Computed values

According to vdW-DF, ZrSnS3Se (P3m1) has a calculated band gap of 0.5 eV. According to MACE-MPA-0 (machine-learned potential), CdCu2O4Sn (P-3m1, trigonal) has a volume of 15 Å³/atom. At the LDA level, O4SiTi (Cmmm, orthorhombic) (+0.5% biaxial strain in the (001) plane) shows a mean electron effective mass of 0.80 m_e. According to SevenNet-0 (machine-learned potential), Sn3Th (Pm-3m, cubic) (on the lattice of ThRh3) has a shear modulus (Hill average) of 81.37 GPa, a Young's modulus (Hill average) of 216.5 GPa, an elastic constant C11 of 241.3 GPa, an elastic constant C12 of 198.0 GPa, an elastic constant C44 of 180.3 GPa and a Poisson's ratio (Hill average) of 0.330. At the PBE level, LaO6RbSrTe (F-43m, cubic) (remark: doubtful) shows a volume of 16 Å³/atom. According to PBE+D3, BaGaGeH (P3m1, trigonal) (+3% biaxial strain in the (11-20) plane) has a volume of 23 Å³/atom. At the TPSS level, wurtzite AlSb (P63mc) shows a volume of 30 Å³/atom. Measurements on AlSb (F-43m) find a volume of 28.86 Å³/atom (diffraction). At the rSCAN level, La2O6PbSn (R-3, rhombohedral) shows a volume of 16 Å³/atom. At the SCAN level, InN3Sc2 (P-3m1, trigonal) shows a volume of 12 Å³/atom. At the PET-OMat-S+D3(BJ) (machine-learned potential) level, Hg6MgSSeTe6Zn (R3m, rhombohedral) shows a volume of 32 Å³/atom. At the rev-vdW-DF2 level, CdO4Sn3 (Cm, monoclinic) shows a calculated band gap of 0.9 eV. According to PBE, AlGa3In2N6 (P3m1, trigonal) has a mean electron effective mass of 0.10 m_e. At the HSE06 level, AlBa2O6V (Pmm2, orthorhombic) (on the lattice of Ba2FeVO6) shows a calculated smallest direct gap of 2.317 eV. At the PBE+U level, AuCoF6Tl2 (P-1, triclinic) shows a largest spin moment on one atom of 2.760 μB. According to HSE03, a 2D sheet of CrPS4 has a net magnetic moment of 0.5 μB/atom. At the PBE level, Ta2VMoP4 (Pm) (+1% uniaxial strain along [010]) shows a longest distance from P to its first shell of neighbours of 2.984 Å and a mean transverse strain of -0.215 %. According to MACE-MPA-0 (machine-learned potential), antiperovskite InLa3N (Pm-3m, cubic) has a volume of 27 Å³/atom. In the lab, it shows a volume of 26.96 Å³/atom (diffraction). At the PET-MAD-S 1.6 (machine-learned potential) level, ordered Sc0.5In0.5N (P4/mmm, tetragonal) (-1.5% uniaxial strain along [100], other dimensions held) shows an energy relative to the unstrained cell of 3.391 meV/atom and a uniaxial stress, positive in tension of -6.127 GPa. At the PBEsol level, HfO4Si (Cmmm, orthorhombic) (+4.5% shear strain between [010] and [100]) shows a mean electron effective mass of 0.53 m_e. At the rev-vdW-DF2 level, CuNiO4 (Amm2, orthorhombic) shows a density of states within about 0.2 eV of the Fermi level of 0.535 states/eV per atom. At the PBEsol+D3(BJ) level, Al3NP2 (P3m1) shows a volume of 17 Å³/atom. According to PBEsol, ordered Zr0.5Ti0.5Ge (Pmmn, orthorhombic) has a volume of 17 Å³/atom. According to optB86b-vdW, CoGe3Ni3Si (Pm, monoclinic) (remark: doubtful: it includes the strain energy of another functional's geometry) has a formation energy of -0.4 eV/atom. At the PBE+D3 level, B6Sb (R-3m, rhombohedral) shows a volume of 10 Å³/atom.